DFT (LDA) gives UHg₂ (space group P6/mmm) (ε_biax = +3.6% in the (0001) plane) an electronic density of states near the Fermi level (within about 0.2 eV) of 1.782 states/eV per atom, an average vF of 1.818 10⁵ m/s, a spin polarization near the Fermi level of 58.15 % and a max. atomic spin moment ms of 2.555 μ_B.
DFT-PBEsol predicts that MnIrCoSn (space group F-43m) (+1% uniaxial strain along [110]) has an electronic density of states near the Fermi level (within about 0.2 eV) of 0.273 states/eV per atom, an average vF of 6.003 10⁵ m/s, a spin polarization near the Fermi level of 87.69 %, a max. atomic spin moment ms of 3.410 μ_B, an energy relative to the unstrained structure of 0.796 meV per atom and a uniaxial stress (+ tensile, − compressive) of 1.882 GPa.
DFT-r2SCAN gives TiMoCN (space group P4/mmm) an electronic density of states near the Fermi level (within about 0.2 eV) of 0.516 states/eV per atom and an average vF of 6.070 10⁵ m/s.
PBEsol+SOC predicts that URhIn (space group P-62m) (+1.5% biaxial strain in the (0001) plane, other dimensions held) has an electronic density of states near the Fermi level (within about 0.2 eV) of 1.908 states/eV per atom, a max. atomic spin moment ms of 1.506 μ_B and a magnitude of the largest atomic orbital magnetic moment of 2.087 μ_B.
WC gives Mo3Al2 (space group P4/mbm) an electronic density of states near the Fermi level (within about 0.2 eV) of 0.840 states/eV per atom.
mBEEF predicts that Ca2Pd3AgGa4 (space group P-4m2) (-0.5% biaxial strain in the (001) plane) has an electronic density of states near the Fermi level (within about 0.2 eV) of 0.483 states/eV per atom.
TM gives VNi (space group P4/mmm) an electronic density of states near the Fermi level (within about 0.2 eV) of 0.921 states/eV per atom and an average vF of 3.631 10⁵ m/s.
AM05 gives CoNiAg₂ (space group P6̄m2) an electronic density of states near the Fermi level (within about 0.2 eV) of 1.177 states/eV per atom, a spin polarization near the Fermi level of -63.62 % and a max. atomic spin moment ms of 1.822 μ_B.
DFT (LDA) predicts that Ru₄PtNi (space group P3m1) has an electronic density of states near the Fermi level (within about 0.2 eV) of 1.015 states/eV per atom.
DFT-r2SCAN predicts that PtAg₃ (space group Pm3̄m) (at 12 GPa) (remark: doubtful: the k-mesh, or the interpolation on it, may be too coarse) has an electronic density of states near the Fermi level (within about 0.2 eV) of 0.260 states/eV per atom and an average vF of 9.276 10⁵ m/s.
M06-SX gives Mg₆LaSc (space group P4/mmm) an electronic density of states near the Fermi level (within about 0.2 eV) of 0.377 states/eV per atom.
DFT-r2SCAN predicts that CeCoNiAs₂ (space group P4/nmm) (uniaxial strain ε = -3.6% along [110]) has an electronic density of states near the Fermi level (within about 0.2 eV) of 0.667 states/eV per atom, an energy relative to the unstrained structure of 9.651 meV per atom and a uniaxial stress (+ tensile, − compressive) of -5.322 GPa.
DFT-r2SCAN predicts that La5RuSe4 (space group I4/m) has an electronic density of states near the Fermi level (within about 0.2 eV) of 0.810 states/eV per atom.
DFT-PBEsol predicts that L21 NbCo₂Al (uniaxial ε_[001] = -1.5%, ε⊥ = 0) has an electronic density of states near the Fermi level (within about 0.2 eV) of 0.424 states/eV per atom, an average vF of 2.788 10⁵ m/s, a spin polarization near the Fermi level of 29.84 %, a max. atomic spin moment ms of 1.016 μ_B, an energy relative to the unstrained structure of 3.012 meV per atom and a uniaxial stress (+ tensile, − compressive) of -4.838 GPa. As measured, unstrained NbCo2Al (Fm-3m) has an ordered moment of 0.67 μB (for Co).
WC predicts that UWN₄ (space group P4/mmm) (+1.5% biaxial strain in (001), no Poisson relaxation) has an electronic density of states near the Fermi level (within about 0.2 eV) of 0.417 states/eV per atom.
DFT (LDA) predicts that Hf₂Pd₂SiGe₃ (space group Amm2) has an electronic density of states near the Fermi level (within about 0.2 eV) of 0.288 states/eV per atom.
DFT-PBEsol gives CaSc₂FeO₆ (space group R3̄) an electronic density of states near the Fermi level (within about 0.2 eV) of 0.572 states/eV per atom, a spin polarization near the Fermi level of -100 % and a max. atomic spin moment ms of 1.709 μ_B.
WC predicts that RhCo7 (space group Fm-3m) has an electronic density of states near the Fermi level (within about 0.2 eV) of 1.231 states/eV per atom, a spin polarization near the Fermi level of -59.95 % and a max. atomic spin moment ms of 1.778 μ_B.
optB88-vdW gives 1T-niobium ditelluride an electronic density of states near the Fermi level (within about 0.2 eV) of 0.687 states/eV per atom and an average vF of 4.202 10⁵ m/s.
DFT-r2SCAN predicts that MnNiGa₄ (space group P4/mmm) (with the lattice vectors of MnNiSi₄) has an electronic density of states near the Fermi level (within about 0.2 eV) of 0.365 states/eV per atom, a spin polarization near the Fermi level of -17.14 % and a max. atomic spin moment ms of 2.306 μ_B.
DFT-PBEsol gives Cu₂PbSe₂Te (space group Imm2) an electronic density of states near the Fermi level (within about 0.2 eV) of 0.608 states/eV per atom.
DFT-PBEsol predicts that Ti3GaC (space group Pm-3m) has an electronic density of states near the Fermi level (within about 0.2 eV) of 0.605 states/eV per atom, a modulus of rigidity (Hill average) of 106.0 GPa, an isotropic Young's modulus in the Voigt–Reuss–Hill (VRH) scheme of 262.2 GPa, an elastic constant C11 of 358.1 GPa, an elastic constant C12 of 70.30 GPa and an elastic constant C44 of 86.20 GPa.
WC predicts that MnFe₄Pt₄Ni (space group P4mm) has an electronic density of states near the Fermi level (within about 0.2 eV) of 0.726 states/eV per atom, a spin polarization near the Fermi level of -30.49 % and a max. atomic spin moment ms of 3.297 μ_B.
DFT (LDA) gives Ta₅NbC₃ (space group P31m) an electronic density of states near the Fermi level (within about 0.2 eV) of 0.270 states/eV per atom.
DFT-PBEsol gives Bi₂STeH₂ (space group P3̄m1) an electronic density of states near the Fermi level (within about 0.2 eV) of 0.094 states/eV per atom.
DFT-r2SCAN gives H2V2O5 (space group C2/m) (-2.4% biaxial strain in the (001) plane) an electronic density of states near the Fermi level (within about 0.2 eV) of 0.217 states/eV per atom, a spin polarization near the Fermi level of 100 %, a max. atomic spin moment ms of 1.061 μ_B, an energy relative to the unstrained structure of 11.27 meV per atom and an average in-plane stress (σxx + σyy)/2 (tensile > 0) of -7.785 GPa.
rev-vdW-DF2 gives NbSn2Se6 (space group C2/m) (at 1.5 GPa) an electronic density of states near the Fermi level (within about 0.2 eV) of 0.300 states/eV per atom.
rev-vdW-DF2 gives VCr₅ (space group Cmmm) an electronic density of states near the Fermi level (within about 0.2 eV) of 0.595 states/eV per atom.
HSEsol predicts that AlMo₅ (space group Cmmm) (ε_biax = -1.5% in the (010) plane) has an electronic density of states near the Fermi level (within about 0.2 eV) of 0.595 states/eV per atom, an energy relative to the unstrained structure of 7.619 meV per atom and an average in-plane stress (σxx + σyy)/2 (tensile > 0) of -5.574 GPa.
rev-vdW-DF2 gives Ti3Pd5 (space group P4/mmm) (at 20 GPa) an electronic density of states near the Fermi level (within about 0.2 eV) of 0.640 states/eV per atom.
OFR2 gives TaCu (space group Pm-3m) an electronic density of states near the Fermi level (within about 0.2 eV) of 0.438 states/eV per atom and an average vF of 3.365 10⁵ m/s.
MS0 predicts that Sc₂Rh₄Au₂B (space group I4/mmm) has an electronic density of states near the Fermi level (within about 0.2 eV) of 0.500 states/eV per atom.